Computed values

According to r2SCAN, bixbyite Lu2O3 (no spin) has a volume of 13.9 Å^3/atom. In the lab, Lu2O3 (Ia-3) shows a volume of 14.04 Å³/atom (diffraction). According to r²SCAN+U, ZnNi(BO3)2 in R-3, #148 has a volume of 8.5 Å^3/atom. At the r2SCAN level, Mg2Ni9Ga8 in R-3m, #166 shows a volume of 13.3 Å^3/atom. At the r2SCAN level, HgCd2ZnSe4 in I-42m, #121 shows a volume of 27.3 Å^3/atom. At the r²SCAN+D4 level, rhombohedral GeSe in R3m shows a volume of 23.2 Å^3/atom. In the lab, GeSe (Pnma) shows a volume of 22.91 Å³/atom (diffraction). According to r2SCAN, CuIn4Se6 in P1 has a volume of 28.9 Å^3/atom. At the r2SCAN level, ScHS in P2_13, #198 shows a volume of 14.5 Å^3/atom. At the r²SCAN+U+rVV10 level, V2OF9 in P-1 shows a volume of 12.7 Å^3/atom. At the r2SCAN level, LuY2Au6 in I4/mmm, #139 shows a volume of 20.5 Å^3/atom. According to r²SCAN+U, AlMoO3 in P6_3/mmc, #194 has a volume of 10.6 Å^3/atom. At the r2SCAN level, Hf2Ti3GeO12 in Pc, #7 shows a volume of 10.3 Å^3/atom. At the r2SCAN level, BaPbF6 in R-3, #148 shows a volume of 15.1 Å^3/atom. When BaPbF6 (R-3m) is measured, the volume is 15.08 Å³/atom (diffraction).